DFT results

With HSE06 hybrid DFT, we obtain for Mn5Ta in P-62m, #189 an electronic DOS in a window of about ±0.2 eV centered on the Fermi energy of 0.272 states/eV per atom, a spin polarisation near the Fermi level of 46.55 % and a maximum atom-resolved spin moment of 3.998 Bohr magnetons.

Calculations on TiV2W in Immm, #71 ((100) biaxial strain, ε = -1%) with r2SCAN meta-GGA yield an electronic DOS in a window of about ±0.2 eV centered on the Fermi energy of 1.282 states/eV per atom, an average Fermi velocity of 3.199 10⁵ m/s, an energy relative to the unstrained structure of 2.939 meV per atom and a mean biaxial stress (tension positive) of -3.086 GPa.

With HSE06 hybrid DFT, we obtain for MgTi3Ir4 in R-3m, #166 an electronic DOS in a window of about ±0.2 eV centered on the Fermi energy of 0.822 states/eV per atom.

Calculations on Mn3Pt7 in C2/m, #12 (uniaxial strain ∥ [010]: -3%) with N12 yield an electronic DOS in a window of about ±0.2 eV centered on the Fermi energy of 0.857 states/eV per atom, a spin polarisation near the Fermi level of 23.84 % and a maximum atom-resolved spin moment of 3.693 Bohr magnetons.

Calculations on Bi-IV ((010) biaxial strain, ε = -1.5%) with DFT (PBEsol) yield an electronic DOS in a window of about ±0.2 eV centered on the Fermi energy of 0.539 states/eV per atom, an energy relative to the unstrained structure of 3.321 meV per atom and a mean biaxial stress (tension positive) of -1.326 GPa.

Calculations on Fe5Si in P-62m, #189 with MVS yield an electronic DOS in a window of about ±0.2 eV centered on the Fermi energy of 0.855 states/eV per atom, a spin polarisation near the Fermi level of -64.80 % and a maximum atom-resolved spin moment of 2.529 Bohr magnetons.

With OFR2, we obtain for Mg3Sc2Co2 in C2/m (-1.6% uniaxial strain along [001]) an electronic DOS in a window of about ±0.2 eV centered on the Fermi energy of 0.634 states/eV per atom.

With DFT (PBEsol), we obtain for RaN2 in C2/c, #15 ((010) biaxial strain, ε = -1.5%) an electronic DOS in a window of about ±0.2 eV centered on the Fermi energy of 0.557 states/eV per atom, an energy relative to the unstrained structure of 2.527 meV per atom and a mean biaxial stress (tension positive) of -1.222 GPa.

With MS2, we obtain for Zr4FeNiSb2 in Pm, #6 an electronic DOS in a window of about ±0.2 eV centered on the Fermi energy of 0.765 states/eV per atom.

Calculations on ScPtCu2 in P4/mmm, #123 with r²SCAN-L yield an electronic DOS in a window of about ±0.2 eV centered on the Fermi energy of 0.632 states/eV per atom and an average Fermi velocity of 4.386 10⁵ m/s.

With MS1, we obtain for CeRuBiO in P4/nmm, #129 an electronic DOS in a window of about ±0.2 eV centered on the Fermi energy of 0.718 states/eV per atom, a spin polarisation near the Fermi level of 44.68 % and a maximum atom-resolved spin moment of 0.856 Bohr magnetons.

Calculations on L12 Fe3Ge ((001) biaxial strain, ε = +1%) with DFT-LDA yield an electronic DOS in a window of about ±0.2 eV centered on the Fermi energy of 0.940 states/eV per atom, an average Fermi velocity of 2.118 10⁵ m/s, a spin polarisation near the Fermi level of -67.60 % and a maximum atom-resolved spin moment of 2.183 Bohr magnetons. In experiments on unstrained Fe3Ge (Pm-3m), the ordered moment is 2.2 μB (for Fe, magnetization and Mossbauer spectroscopy).